Within PBEsol, TiCuAl3 (I4mm) is found to have a shear modulus (Hill average) of 44.05 GPa, a Young's modulus (Hill average) of 117.0 GPa, an elastic constant C11 of 181.1 GPa, an elastic constant C12 of 58.35 GPa, an elastic constant C13 of 103.7 GPa and an elastic constant C33 of 125.8 GPa. Fr2RbBiF6 (Fm-3m) was studied in PET-MAD-S 1.6 (machine-learned potential), where its shear modulus (Hill average) equals 9.59 GPa, its Young's modulus (Hill average) equals 26.04 GPa, its elastic constant C11 equals 65.55 GPa, its elastic constant C12 equals 13.16 GPa, its elastic constant C44 equals 4.12 GPa and its Poisson's ratio (Hill average) equals 0.358. Pb4SnSTe4 (R3m) was studied in PET-OMAD-S (machine-learned potential), where its shear modulus (Hill average) equals 20.85 GPa, its Young's modulus (Hill average) equals 53.73 GPa, its elastic constant C11 equals 70.35 GPa, its elastic constant C12 equals 21.52 GPa, its elastic constant C13 equals 36.09 GPa and its elastic constant C33 equals 53.40 GPa. Within PET-MAD-S 1.6 (machine-learned potential), Sr2La4Pd3Pt3 (I4/mmm) is found to have a shear modulus (Hill average) of 17.08 GPa, a Young's modulus (Hill average) of 46.92 GPa, an elastic constant C11 of 82.95 GPa, an elastic constant C12 of 54.17 GPa, an elastic constant C13 of 43.99 GPa and an elastic constant C33 of 106.6 GPa. Within MACE-MPA-0 (machine-learned potential), CuHg₂GaTe₄ (Cm) is found to have a shear modulus (Hill average) of 15.28 GPa, a Young's modulus (Hill average) of 40.36 GPa, a Poisson's ratio (Hill average) of 0.321, a longitudinal speed of sound in a polycrystal of 2.954 km/s, a transverse speed of sound in a polycrystal of 1.518 km/s and an elastic Debye temperature of 158.3 K. YPd5Te (P4/mmm) was studied in PBEsol, where its shear modulus (Hill average) equals 38.24 GPa, its Young's modulus (Hill average) equals 105.1 GPa, its elastic constant C11 equals 172.6 GPa, its elastic constant C12 equals 115.3 GPa, its elastic constant C13 equals 127.9 GPa and its elastic constant C33 equals 163.5 GPa. NaAg₃Sr₂S₄ (Cm) was studied in PET-OMat-S (machine-learned potential), where its shear modulus (Hill average) equals 23.39 GPa, its Young's modulus (Hill average) equals 60.42 GPa, its highest zone-centre vibration of the computed cell equals 259.9 cm⁻¹, its Poisson's ratio (Hill average) equals 0.292, its longitudinal speed of sound in a polycrystal equals 4.127 km/s and its transverse speed of sound in a polycrystal equals 2.239 km/s. LuIn₂Ga₂N₅ (Imm2) was studied in PET-MAD-S 1.6+D3(BJ) (machine-learned potential), where its shear modulus (Hill average) equals 60.80 GPa, its Young's modulus (Hill average) equals 161.2 GPa, its Poisson's ratio (Hill average) equals 0.326, its longitudinal speed of sound in a polycrystal equals 5.649 km/s, its transverse speed of sound in a polycrystal equals 2.871 km/s and its elastic Debye temperature equals 399.1 K. Within PBEsol, KNaLiVSe₄ (I4̄) is found to have a shear modulus (Hill average) of 5.38 GPa, a Young's modulus (Hill average) of 14.92 GPa, a highest zone-centre vibration of the computed cell of 364.0 cm⁻¹, a Poisson's ratio (Hill average) of 0.387, a longitudinal speed of sound in a polycrystal of 2.932 km/s and a transverse speed of sound in a polycrystal of 1.257 km/s. ZnAg₆Al (P6̄m2) was studied in MACE-MPA-0 (machine-learned potential), where its shear modulus (Hill average) equals 23.54 GPa, its Young's modulus (Hill average) equals 64.54 GPa, its elastic constant C11 equals 114.8 GPa, its elastic constant C12 equals 70.52 GPa, its elastic constant C13 equals 59.49 GPa and its elastic constant C33 equals 141.4 GPa. Hg3Mg2Se5 (R3m) was studied in SevenNet-0 (machine-learned potential), where its shear modulus (Hill average) equals 12.60 GPa, its Young's modulus (Hill average) equals 34.50 GPa, its elastic constant C11 equals 65.04 GPa, its elastic constant C12 equals 35.13 GPa, its elastic constant C13 equals 31.92 GPa and its elastic constant C33 equals 68.63 GPa. Within PET-OMAD-S (machine-learned potential), Mg₂Sc₆C (Fm3̄m) is found to have a shear modulus (Hill average) of 30.91 GPa, a Young's modulus (Hill average) of 78.25 GPa, an elastic constant C11 of 79.63 GPa, an elastic constant C12 of 43.75 GPa, an elastic constant C44 of 44.49 GPa and a Poisson's ratio (Hill average) of 0.266. Within MACE-MPA-0 (machine-learned potential), SrLaAgIn (F4̄3m) is found to have a shear modulus (Hill average) of 19.19 GPa, a Young's modulus (Hill average) of 49.30 GPa, an elastic constant C11 of 54.49 GPa, an elastic constant C12 of 29.97 GPa, an elastic constant C44 of 25.91 GPa and a Poisson's ratio (Hill average) of 0.285. Within PBEsol, Rb2AgAuS2 (P-6m2) is found to have a shear modulus (Hill average) of 13.26 GPa, a Young's modulus (Hill average) of 35.79 GPa, an elastic constant C11 of 80.25 GPa, an elastic constant C12 of 65.11 GPa, an elastic constant C13 of 15.41 GPa and an elastic constant C33 of 45.77 GPa. Within MACE-MPA-0 (machine-learned potential), YZr₂Al₆ (P6/mmm) is found to have a shear modulus (Hill average) of 71.96 GPa, a Young's modulus (Hill average) of 172.3 GPa, an elastic constant C11 of 188.4 GPa, an elastic constant C12 of 43.53 GPa, an elastic constant C13 of 60.91 GPa and an elastic constant C33 of 147.8 GPa. Within MACE-MPA-0 (machine-learned potential), FePdNi (I4mm) is found to have a shear modulus (Hill average) of 68.33 GPa, a Young's modulus (Hill average) of 180.7 GPa, an elastic constant C11 of 263.7 GPa, an elastic constant C12 of 76.78 GPa, an elastic constant C13 of 154.7 GPa and an elastic constant C33 of 236.5 GPa. Within MACE-MPA-0 (machine-learned potential), ZnP₂ (zinc diphosphide) (P6₃/mmc) is found to have a shear modulus (Hill average) of 10.10 GPa, a Young's modulus (Hill average) of 28.39 GPa, an elastic constant C11 of 91.39 GPa, an elastic constant C12 of 46.47 GPa, an elastic constant C13 of 24.26 GPa and an elastic constant C33 of 79.66 GPa. In the lab, ZnP2 (P41212) shows a shear modulus of 39.3 GPa (single crystal, ultrasonic velocities). VPtGa (P6₃/mmc) was studied in PET-OMat-S (machine-learned potential) (remark: not the ground state), where its shear modulus (Hill average) equals 51.26 GPa, its Young's modulus (Hill average) equals 139.2 GPa, its elastic constant C11 equals 277.6 GPa, its elastic constant C12 equals 158.9 GPa, its elastic constant C13 equals 98.37 GPa and its elastic constant C33 equals 228.8 GPa. W₂RuCuAl₈ (P312) was studied in MACE-MPA-0 (machine-learned potential), where its shear modulus (Hill average) equals 53.52 GPa, its Young's modulus (Hill average) equals 142.6 GPa, its elastic constant C11 equals 191.1 GPa, its elastic constant C12 equals 117.5 GPa, its elastic constant C13 equals 99.01 GPa and its elastic constant C33 equals 266.8 GPa. Within Stillinger-Weber (force field), CdHgZn₂S₄ (Cm) is found to have a shear modulus (Hill average) of 29.37 GPa, a Young's modulus (Hill average) of 78.26 GPa, a Poisson's ratio (Hill average) of 0.332, a longitudinal speed of sound in a polycrystal of 4.681 km/s, a transverse speed of sound in a polycrystal of 2.347 km/s and an elastic Debye temperature of 278.6 K. Within rVV10, AsSb₃Se₃Te₃ (Pm) is found to have a shear modulus (Hill average) of 19.16 GPa, a Young's modulus (Hill average) of 47.79 GPa and a Poisson's ratio (Hill average) of 0.247. Hg₂ZnSeTe₂ (I4̄m2) was studied in PBEsol+D3, where its shear modulus (Hill average) equals 14.95 GPa, its Young's modulus (Hill average) equals 40.92 GPa, its elastic constant C11 equals 77.38 GPa, its elastic constant C12 equals 33.00 GPa, its elastic constant C13 equals 45.75 GPa and its elastic constant C33 equals 63.48 GPa. Within GFN1-xTB (tight binding), ZrSi₅C₆ (R3) is found to have a shear modulus (Hill average) of 85.16 GPa, a Young's modulus (Hill average) of 221.4 GPa, an elastic constant C11 of 309.6 GPa, an elastic constant C12 of 137.4 GPa and an elastic constant C13 of 109.2 GPa. Within PET-OMat-S (machine-learned potential), MgZrAuPd (F4̄3m) is found to have a shear modulus (Hill average) of 25.24 GPa, a Young's modulus (Hill average) of 70.58 GPa, an elastic constant C11 of 139.4 GPa, an elastic constant C12 of 104.0 GPa, an elastic constant C44 of 32.04 GPa and a Poisson's ratio (Hill average) of 0.398.